Calculated properties

Within MACE-MPA-0 (machine-learned potential), FeSeO4 in Cmcm (remark: not the ground state; doubtful: it relaxed to a cell whose proportions differ from the given one's by over 8%; without LO-TO splitting) is found to have a highest-frequency Γ mode without LO–TO splitting of 790 cm⁻¹. In the lab, K2PO3F (Pnma) shows a volume of 16.29 Å³/atom (diffraction). K2PO3F in Pnma was studied in PET-OMat-S (machine-learned potential), where its volume equals 17.2 A^3/atom.